AuMg6Sb [Amm2] by r²SCAN → cell volume per atom 21.8 Å3/atom
AlLuLa2O6 [R-3], -2.25% equibiaxial strain in (0001) by PET-OMat-S (machine-learned potential) → cell volume per atom 12.6 Å3/atom
Sn2Cd2S3Te [Pmmm] by SevenNet-l3i5 (machine-learned potential) → cell volume per atom 24.5 Å3/atom
MoTiSSe3 [P3m1] by GFN1-xTB (tight binding) (remark: doubtful: it relaxed to a cell whose proportions differ from the given one's by over 8%) → cell volume per atom 19.2 Å3/atom
Pt2AgNi [R-3m] by EAM (force field) → cell volume per atom 14.1 Å3/atom
HgCdS2 [P3m1] by GGA-PBE → cell volume per atom 26.5 Å3/atom
Zn2AgCo [P4/mmm], +0.5% equibiaxial strain in (001) by PW91 → cell volume per atom 13.8 Å3/atom
AlGaPSb [Pmm2] by PET-OMAD-S (machine-learned potential) → cell volume per atom 24.2 Å3/atom
ScGaY2N4 [P3m1], at 3 GPa by GGA-PBE → cell volume per atom 15.1 Å3/atom
VLi2Se2 [P-4m2] by GGA-PBE → cell volume per atom 21.5 Å3/atom
SiSe2 (silicon diselenide) [Ibam], -0.75% equibiaxial strain in (100) by LDA → cell volume per atom 26.1 Å3/atom; vs lab value: unstrained SiSe2 (Ibam): volume 28.28 Å³/atom (diffraction)
Cd2SeTe [P-4m2] by PET-OMat-S (machine-learned potential) → cell volume per atom 33.0 Å3/atom